Computed values

DFT-PBE run on ScY3O6 [R3] finished: ΔHf = -3.53 eV atom⁻¹
DFT-PBEsol run on cubic strontium zirconate [Pm-3m], under 6 GPa pressure finished: volume = 13.7 Å^3/atom [experimental value: SrZrO3 (Pnma) at ambient pressure: volume = 13.79 Å³/atom (diffraction)]
DFT-PBE run on ordered Si0.5Ge0.25Sn0.25 [P3m1], (0001) biaxial strain, ε = +2% finished: wavenumber of the lowest-lying optical phonon at the Brillouin zone centre (negative if imaginary) = 58.36 1/cm
PBE+D3(BJ) run on W2S3Se [P3m1], -1.2% biaxial strain in the (0001) plane finished: wavenumber of the lowest-lying optical phonon at the Brillouin zone centre (negative if imaginary) = 30.00 1/cm, mean electronic dielectric constant ε∞ = 12.02, zero-frequency electronic refractive index (directional average) = 3.467
SevenNet-l3i5 (machine-learned potential) run on ordered Na0.5Li0.5Te [P3m1] (remark: without LO-TO splitting) finished: highest-frequency Γ mode without LO–TO splitting = 223 1/cm
PET-OMat-S (machine-learned potential) run on cubic silver oxide [Pn-3m], +1.6% uniaxial strain parallel to [110] (remark: without LO-TO splitting) finished: highest-frequency Γ mode without LO–TO splitting = 529 1/cm [experimental value: unstrained Ag2O (Pn-3m): highest zone-centre phonon = 540 cm⁻¹ (powder, 300 K, far-infrared absorption)]
DFT-PBEsol run on rutile tantalum dioxide, under 6 GPa pressure finished: volume = 11.4 Å^3/atom [experimental value: TaO2 (I41/a) at ambient pressure: volume = 11.31 Å³/atom (diffraction)]
MACE-MPA-0 (machine-learned potential) run on In2Sc3LiMg2 [P-4m2] (remark: without LO-TO splitting) finished: highest-frequency Γ mode without LO–TO splitting = 287 1/cm